First-principles data

27R-SiC [R3m] / DFT-PBEsol / volume: 10 Å³ per atom; vs observed: volume 10.34 Å³/atom (27-layer polytype, diffraction)
monoclinic Pb2Ge2SeSTe2 [Pm] / DFT-PBEsol / volume: 26 Å³ per atom
rhombohedral InScO2 [R-3m] / DFT-r2SCAN / volume: 15 Å³ per atom
SnSi3Ge6 [Cm], at 2 GPa / DFT-PBEsol / volume: 22 Å³ per atom
tetragonal MgZn2O3 [I4/mmm], at 1.5 GPa / BLYP+D3(BJ) / volume: 10 Å³ per atom
rhombohedral PbSi3CGe3 [R3m] / DFT-r2SCAN / volume: 21 Å³ per atom
hexagonal NbHfS4 [P-6m2] / rVV10 / volume: 21 Å³ per atom
tetragonal AgAl [P4/nmm] / EAM (force field) / volume: 17 Å³ per atom; vs observed: AgAl (R-3m): volume 17.18 Å³/atom (diffraction)
cubic Pd7Cd [Fm-3m] / MS-B86bl / volume: 15 Å³ per atom
trigonal MgZn5S4Se2 [P3m1], +1% biaxial strain in the (0001) plane / DFT-r2SCAN / volume: 21 Å³ per atom
rhombohedral HfZrMoN2 [R3m] / r2SCAN+SOC / volume: 13 Å³ per atom
rhombohedral Pb2CdSnSe4 [R3m], -1.6% uniaxial strain along [0001] / DFT-r2SCAN / volume: 27 Å³ per atom
Sn4As7N [R3] / r2SCAN+rVV10 / volume: 22 Å³ per atom
InAl4P4As [R3m], -1% uniaxial strain along [1-100] / MACE-MPA-0 (machine-learned potential) / volume: 22 Å³ per atom
Rb2VF4 [I4/mmm] / PET-OMat-S (machine-learned potential) / volume: 18 Å³ per atom
rhombohedral Sb2ScAlO6 [R3m] / DFT (LDA) / volume: 12 Å³ per atom
monoclinic Na2H2SSe [Pm] / DFT-r2SCAN / volume: 18 Å³ per atom
cubic BNbO4 [F-43m] / MACE-MPA-0 (machine-learned potential) / volume: 19 Å³ per atom; vs observed: BNbO4 (I41/amd): volume 8.81 Å³/atom (diffraction)
orthorhombic SnSiO4 [P222_1] / rigid-ion Morse (force field) / volume: 22 Å³ per atom
tetragonal Hf2RhAu3 [P4mm], +1% uniaxial strain along [110] / SevenNet-0 (machine-learned potential) / volume: 18 Å³ per atom
monoclinic InGa2AlSb2As2 [Cm], -3% uniaxial strain along [001] / PBE0+SOC / volume: 27 Å³ per atom
tetragonal InBSb2 [P-4m2], +1.6% uniaxial strain along [001] / DFT (LDA) / volume: 25 Å³ per atom
tetragonal AlB2N3 [P-4m2], at 4.5 GPa / DFT-PBEsol / volume: 7 Å³ per atom
tetragonal Sc3ZnAl2 [P4/mmm] / DFT-PBEsol / volume: 19 Å³ per atom